Computed values

According to r2SCANh, CsCl-type CoHf has a spin magnetic moment of Hf of 0.27 μ_B and a spin magnetic moment of Co of 1.65 μ_B.

According to r2SCAN+rVV10, AuEuSb [P6_3/mmc] has a cohesion energy of 3.99 eV atom⁻¹.

At the rev-vdW-DF2 level, strontium tetraborate [Pmn2_1] shows a unit-cell edge length a of 10.736 Å, a lattice parameter b of 4.439 Å and a c lattice constant of 4.250 Å. In the lab, it shows a = 10.706, b = 4.431, c = 4.237 Å (diffraction, on the paper's own axes).

At the BEEF-vdW level, CInTi2 [P6_3/mmc] shows a unit-cell edge length a of 3.147 Å and a c lattice constant of 14.225 Å. In experiments on it, a = 3.134, c = 14.077 Å (polycrystal, X-ray diffraction).

At the BEEF-vdW level, NaCl-type lithium iodide shows a ΔE_f of -1.22 eV atom⁻¹. Experimentally, it has a formation enthalpy of -270.08 kJ/mol (single crystal, 298.15 K, solution calorimetry).

According to SCAN, monticellite (CaMgSiO4) [Pnma] has a calculated band gap of 5.45 eV.

At the HLE17 level, orthorhombic CZSiS (using the r²SCAN-relaxed structure) shows a calculated band gap of 2.07 eV. In the lab, Cu2ZnSiS4 (Pmn21) shows a band gap of 3.04 eV (orthorhombic, wurtzite-derived).

At the BLYP level, chalcostibite copper antimony disulphide [Pnma] shows a maximum Gamma-point phonon wavenumber with the LO-TO correction of 317 1/cm.

At the r2SCANh level, langasite-type catangasite shows an optical permittivity ε_opt of 3.16.

According to DFT-HSE06, zirconium tin carbide MAX phase has a unit-cell edge length a of 3.350 Å and a c lattice constant of 14.702 Å. Measurements on it find a = 3.358, c = 14.57 Å (211 MAX phase).

According to vdW-DF2, Zn4Si2O7(OH)2·H2O [Imm2] has an elastic stiffness c33 of 115 GPa, an elastic stiffness c44 of 15.4 GPa and an elastic stiffness c66 of 20.9 GPa.

According to DFT (LDA), NaInSe2 [R-3m] has a unit-cell edge length a of 3.928 Å and a c lattice constant of 20.497 Å. As measured, it has a = 3.972, c = 20.89 Å (CsCl2I type).

According to G0W0@r2SCAN, SnNb2O6 [C2/c] (on the r2SCAN structure) has a calculated minimum direct band gap of 3.20 eV.

According to B3LYP, osmium(VIII) oxide [C2/c] (remark: it relaxed far from the starting structure) has a calculated band gap of 5.46 eV.

At the PET-MAD, harmonic, on a structure that the potential relaxed and DFT didn't level, boron nitride [F-43m] shows a transverse optical phonon frequency at the Γ point of 1021 1/cm. In the lab, BN (F-43m) shows a zone-centre TO phonon of 1054.7 cm⁻¹ (cubic, zinc blende, 298 K, Raman scattering).

At the PBE0 level, Y2C electride [R-3m] shows a ΔE_f of -0.37 eV atom⁻¹.

According to DFT (LDA), tetragonal zinc difluoride (remark: the highest of several in any direction) has a LO phonon frequency at Γ of 517 1/cm.

According to HSEsol, Na7Co2O6 [C2/c] has a calculated band gap of 1.76 eV.

At the RPBE level, Au [Fm-3m] shows a volume of 18.5 Å³/atom. Experiment gives it a volume of 16.88 Å³/atom (293 K, diffraction).

According to rVV10, vanadyl molybdate [P4/n] has a calculated minimum direct band gap of 0.65 eV. Measurements on it find an optical gap of 0.9 eV (direct allowed extrapolation, lower of two edges, photoacoustic spectroscopy).

At the DFT-PBEsol level, magnesiochromite (magnesium chromite) shows a spin magnetic moment of Cr of 2.29 μ_B. Experimentally, it has an ordered moment of 2.2 μB (spinel, for Cr).

At the LAK level, Cs3Cu2I5 [Pnma] shows a unit-cell edge length a of 10.345 Å, a lattice parameter b of 11.764 Å and a c lattice constant of 14.483 Å. Experiment gives it a = 10.174, b = 11.653, c = 14.362 Å (diffraction, on the paper's own axes).

At the HSEsol level, gadolinium dicarbide [I4/mmm] (remark: in its own antiferromagnetic order) shows a net magnetic moment μ of 0.00 Bohr magnetons per atom.

At the BEEF-vdW level, CaPtO3 [Cmcm] shows an orientation-averaged shear modulus G of 67.0 GPa, an isotropic Young's modulus of 173 GPa, an isotropic Poisson's ratio of 0.289, an elastic stiffness c11 of 307 GPa, an elastic stiffness c12 of 76.5 GPa and an elastic stiffness c13 of 47.6 GPa.